Simulation summary

crystal & symmetry & case & theory & remark & result & experimental value \\
\hline
FeCu$_3$ & P4/mmm & - & r²SCAN & - & magnetic moment 0.7 μB per atom & - \\
CoPdCu & P-3m1 & +1.5% biaxial strain in the (0001) plane & GGA-PBEsol & - & density of states within about 0.2 eV of the Fermi level 0.961 states/eV per atom; spin polarisation near the Fermi level -64.47 %; largest spin moment on one atom 1.869 μB; energy relative to the unstrained cell 5.231 meV/atom & - \\
lithium niobate-type zinc metagermanate & - & - & GGA-PBE & - & electron effective mass 0.23 electron masses & - \\
Eu$_2$InAl$_3$ & R-3m & - & MACE-MPA-0 (machine-learned potential) & - & volume 23 Å³ per atom & - \\
MoVS$_2$Se$_2$ & P3m1 & +2.4% biaxial strain in the (0001) plane & PBE+D3(BJ) & doubtful: the average over energy may be far from the value at the Fermi level itself, and can even change the other way & density of states within about 0.2 eV of the Fermi level 0.303 states/eV per atom; spin polarisation near the Fermi level -52.51 % & - \\
HfSnS$_4$ & P-3m1 & +2.4% biaxial strain in the (0001) plane & LDA & - & energy relative to the unstrained cell 11.89 meV/atom; mean in-plane stress, positive in tension 3.744 GPa & - \\
Sn2BiTaO6 & Amm2 & - & LDA & - & electron effective mass 0.89 electron masses & - \\
Ga$_2$PBr & R3m & - & PBEsol+D3 & - & formation energy -0.3 eV per atom & - \\
Cs2BiSbTe4 & C2/m & - & PBE0 & - & calculated smallest direct gap 2.456 eV & - \\
AgH$_4$SbO$_4$ & P2/m & - & PBE+D3(BJ) & - & mean distance from the Sb site to its 6 nearest neighbours 2.321 Å & - \\
MnFe$_2$Pt$_4$Ni$_5$ & Pmm2 & -1.5% uniaxial strain along [100] & GGA-PBEsol & - & density of states within about 0.4 eV of the Fermi level 0.867 states/eV per atom; spin polarisation near the Fermi level -30.90 %; largest spin moment on one atom 3.432 μB; energy relative to the unstrained cell 1.596 meV/atom; uniaxial stress, positive in tension -2.684 GPa & - \\
Fe2CoPd & I4/mmm & - & PET-OMat-S (machine-learned potential) & - & volume 13 Å³ per atom & - \\
CsCl-type MgAu & - & - & r²SCAN+rVV10 & - & volume 17 Å³ per atom & volume = 17.48 Å³/atom (diffraction) \\
SnPbSSe & - & two-dimensional crystal, -0.75% biaxial strain in its plane & PET-MAD-S 1.6 (machine-learned potential) & - & energy relative to the unstrained cell 0.803 meV/atom; mean in-plane stress, positive in tension -0.370 N/m & - \\
Ca$_6$PAsCl$_6$ & P4/mmm & - & GGA-PBE & without LO-TO splitting & highest zone-center phonon 279 cm⁻¹ & - \\
Janus PtSSe & P3m1 & +2.4% biaxial strain in the (0001) plane, other dimensions held & PBE+D3(BJ) & - & energy relative to the unstrained cell 17.12 meV/atom; mean in-plane stress, positive in tension 5.961 GPa & - \\
Ru$_2$PtNiAl$_4$ & Pm & - & GGA-PBE & - & density 8.060 g/cm³; mean distance to the nearest neighbour 2.510 Å; lattice constant a 6.203 Å; lattice constant b 2.888 Å; lattice constant c 6.485 Å; β of the conventional cell 90.01 ° & - \\
Ti2SeS & Imm2 & - & r²SCAN+SOC & - & mean Fermi velocity 2.323 10⁵ m/s & - \\
CoIr & P6$_3$/mmc & - & GGA-PBEsol & not the ground state & magnetic moment 1.0 μB per atom & - \\
Al$_2$NP & P3m1 & - & r²SCAN & doubtful & shear modulus (Hill average) 64.95 GPa; Young's modulus (Hill average) 165.7 GPa; elastic constant C11 202.2 GPa; elastic constant C12 84.40 GPa; elastic constant C13 66.30 GPa; elastic constant C33 275.9 GPa & - \\
KAlRu$_2$O$_6$ & Imm2 & -0.5% biaxial strain in the (001) plane & WC & doubtful: the average over energy may be far from the value at the Fermi level itself, and can even change the other way & density of states within about 0.2 eV of the Fermi level 0.604 states/eV per atom & - \\
In2GaAl3N6 & Cm & - & PET-MAD-S 1.6+D3(BJ) (machine-learned potential) & - & lowest optical phonon at the zone centre (negative if imaginary) 94.93 cm⁻¹ & - \\
Hf$_2$Ti$_2$CrC$_5$ & R-3m & - & PET-OMat-S (machine-learned potential) & without LO-TO splitting & highest zone-center phonon 671 cm⁻¹ & - \\
theta-TaN & P-6m2 & - & vdW-DF-cx & - & density of states within about 0.2 eV of the Fermi level 0.034 states/eV per atom & - \\
PbSrCrBiSe$_6$ & F-43m & - & SevenNet-l3i5 (machine-learned potential) & - & volume 29 Å³ per atom & - \\
Ba$_2$TiSnO$_6$ & Fm-3m & - & GW (G₀W₀@PBE) & - & calculated smallest direct gap 4.231 eV & - \\
carobbiite (potassium fluoride) & - & - & WC+SOC & - & calculated band gap 6.0 eV & band gap = 10.8 eV \\
In$_3$Al$_3$P$_4$As$_2$ & Cm & +1.6% biaxial strain in the (010) plane & HSE06@PBE & - & calculated smallest direct gap 1.908 eV & - \\
HfTaO$_4$ & Cmmm & - & TPSS & doubtful: it includes the strain energy of another functional's geometry & energy relative to the R-3m structure -83.32 meV/atom & - \\
HfTi$_3$NbN$_5$ & R3m & - & SevenNet-0 (machine-learned potential) & - & formation energy -1.6 eV per atom & - \\
Hf$_4$AlN$_3$ & P6$_3$/mmc & on the lattice of Ti4AlN3 & GGA-PBE & - & mean distance to the nearest neighbour 2.206 Å; mean distance from the Hf site to its first shell of neighbours 2.143 Å & - \\
NbMoPt6 & P-6m2 & - & r²SCAN+rVV10 & doubtful: it includes the strain energy of another functional's geometry & formation energy -0.5 eV per atom & - \\